Compound & Symmetry & Case & measured & Theory & Atomic volume [Å³/atom] \\
\hline
RbNa$_2$MnO$_4$ & I$\bar{4}$, tetragonal & - & - & r²SCAN & 16.8 \\
SrAl$_2$O$_4$ & P2$_1$, monoclinic & -1% biaxial strain in the (100) plane & unstrained SrAl2O4 (P21): volume = 13.71 Å³/atom (diffraction) & r²SCAN & 13.6 \\